Sc₂InGaO₆ (space group #164), -2% uniaxial strain along [0001]; SG4; average volume per atom: 12.0 Å³/atom
MgHgI₂ (space group #194); r2SCAN; average volume per atom: 42.9 Å³/atom
TiTaAlN (space group #187); HSE06; average volume per atom: 13.3 Å³/atom
TiSnPtSe₆ (space group #156), +2.4% biaxial strain in the (0001) plane; HSE06+D3(BJ); average volume per atom: 22.2 Å³/atom
Ag₂Cd₂I₃Cl₃ (space group #8); PBEsol; average volume per atom: 29.1 Å³/atom
PbMg₂CdZn₂Se₆ (space group #8); PET-OMat-S (machine-learned potential); average volume per atom: 27.3 Å³/atom
Ta₆CuSn (space group #200); SevenNet-0 (machine-learned potential); average volume per atom: 18.0 Å³/atom
K₂SnSTe₂ (space group #156); r2SCAN; average volume per atom: 32.9 Å³/atom
In₃GaS₄ (space group #160); HSE06+D3(BJ); average volume per atom: 24.1 Å³/atom
SnPb3STeSe2 (space group Pmm2), +1% uniaxial strain along [100]; PET-OMat-S (machine-learned potential); average volume per atom: 30.6 Å³/atom
In₂SnPb (space group #119), +1% uniaxial strain along [010]; r²SCAN+rVV10; average volume per atom: 27.5 Å³/atom
BaSrCa₂Sn₂ (space group #31); PBEsol; average volume per atom: 35.2 Å³/atom
TiRh₂ (space group #65); HISS; average volume per atom: 13.9 Å³/atom
Zn₄SSeTe₂ (space group #121); revPBE0; average volume per atom: 25.6 Å³/atom
Ag₂ZnSiS₄ (space group #7), +3% biaxial strain in the (010) plane; r²SCAN+D3(BJ)-ATM; average volume per atom: 21.1 Å³/atom
Cu₃Ga (space group #225); HSE06; average volume per atom: 12.6 Å³/atom
Lu2BiTe (space group C2/m); optPBE-vdW; average volume per atom: 29.3 Å³/atom
BaSr₂O₃ (space group #63); PBEsol; average volume per atom: 17.6 Å³/atom
BaSr3Sb2O (space group I4mm); r2SCAN; average volume per atom: 32.1 Å³/atom
Pb4SnTe5 (space group Immm); r²SCAN0+SOC; average volume per atom: 33.8 Å³/atom
BaYF5 (space group P4/mmm), -2.25% biaxial strain in the (001) plane; PBEsol; average volume per atom: 13.5 Å³/atom
In₂Al₄P₃As₃ (space group #156), +1% biaxial strain in the (0001) plane; PBEsol; average volume per atom: 23.6 Å³/atom
ScIn₃N₄ (space group #215); PBEsol; average volume per atom: 15.1 Å³/atom
CuHg₂GaSe₄ (space group #82); HISS+SOC; average volume per atom: 24.9 Å³/atom
KB₃S₅ (space group #1), -1.2% uniaxial strain along [010]; BEEF-vdW; average volume per atom: 21.4 Å³/atom
NaAlS₂ (space group #15); MACE-MPA-0 (machine-learned potential); average volume per atom: 22.4 Å³/atom
Cd3HgZn2Se6 (space group P3m1); PET-OMat-S (machine-learned potential); average volume per atom: 27.9 Å³/atom
HfScSi (space group Ima2); PBEsol; average volume per atom: 18.7 Å³/atom
β-WO₃ (space group #60), +0.5% uniaxial strain along [100]; CHGNet 0.3.0 (machine-learned potential); average volume per atom: 14.5 Å³/atom [expt.: unstrained WO3 (P21/c): volume 13.24 Å³/atom (diffraction)]
Sn₂GeSi₂ (space group #166); r²SCAN+SOC; average volume per atom: 26.2 Å³/atom
AlGeTe₂ (space group #166); HSE06; average volume per atom: 25.2 Å³/atom
Zn₃S₂Te (space group #119), -1.5% uniaxial strain along [001]; PET-OMat-S (machine-learned potential); average volume per atom: 23.0 Å³/atom